Calculated properties

With r2SCAN+SOC, we obtain for Li2 S3 Se1 Sn1 Zn1 [P1] an electron effective mass of 0.37 m_0.

With HSE06+D3(BJ), we obtain for Ga2 Hg2 Se3 Te1 [R3m] a calculated smallest direct gap of 0.655 eV.

Calculations on NbRu2Al [Fm-3m] (+1.5% uniaxial strain along [111]) with AM05 yield a calculated band-gap energy of 0.00 eV.

Calculations on Cd1 S2 Sn1 [R-3m] with HSE06 hybrid DFT yield a heat of formation of -0.48 eV per atom.

Calculations on Hg3 La2 Sr1 [P4/mmm] (+3% shear strain between [100] and [001]) with r2SCAN meta-GGA yield an average distance from each atom to its closest neighbor of 3.344 Å, a min. La–1NN distance of 3.321 Å and a first-shell La bond distance (max.) of 3.405 Å.

With rVV10, we obtain for Ga3Al3TeSe2S3 [P31m] (+2% biaxial strain in the (0001) plane) an E(ε) − E(0) of 6.230 meV atom⁻¹ and a mean in-plane stress (negative in compression) of 1.936 GPa.

With r2SCAN meta-GGA, we obtain for Ba2 Ir1 O4 [I4/mmm] (-0.5% uniaxial strain along [110]) a calculated band-gap energy of 0.00 eV. As measured, Ba2 Ir1 O4 (I4/mmm) has a band gap of 0.11 eV (film, 295 K, optical absorption edge).

With r2SCAN meta-GGA, we obtain for Ag2 Sr1 Zn2 Zr1 [P-3m1] a V/N of 22.0 Å³ per atom.

Calculations on Ba4Hf3O10 [I4/mmm] (at 4 GPa) with DFT (PBEsol) yield a frequency of the lowest Γ-point optical mode (negative values denote imaginary frequencies) of 50.53 1/cm, a relative permittivity εr (electronic contribution, averaged over directions) of 4.643, a long-wavelength refractive index n∞ averaged over polarisation directions of 2.155 and an extraordinary minus ordinary refractive index of 0.013.

Calculations on ZnSnO3 (zinc tin trioxide) [C2/m] with mBEEF (remark: doubtful) yield a hole effective mass mh* harmonically averaged over directions of 3.099 m_0.

Calculations on CaMg3Zn [I4mm] with SevenNet-0 (machine-learned potential) (remark: without LO-TO splitting) yield a highest optical phonon frequency at Γ of 240 1/cm.

Calculations on Cl6 Na1 Rb1 Te1 [P312] (-2.4% uniaxial strain along [1-100]) with DFT (PBEsol) (remark: without LO-TO splitting) yield a highest optical phonon frequency at Γ of 276 1/cm.

With r2SCAN meta-GGA, we obtain for Mg5 O6 Zn1 [P4/mmm] (at 3 GPa) a dilatation ΔV/V of -1.649 %.

Calculations on Pt4 Ti3 [I4/mmm] with BEEF-vdW yield an average DOS within approximately ±0.2 eV of the Fermi level of 0.862 states/eV per atom.

With DFT (PBEsol), we obtain for Hf2TiVN [P4/mmm] (on the lattice of Hf2TiTaN) a basal-plane ρλ of 11.22 10⁻¹⁶ Ω m² and a c-axis resistivity–mean free path product of 11.25 10⁻¹⁶ Ω m².

Calculations on Ag2 Hg1 O4 Si1 [Pmn2_1] with HSE06 hybrid DFT yield a calculated smallest direct gap of 1.433 eV.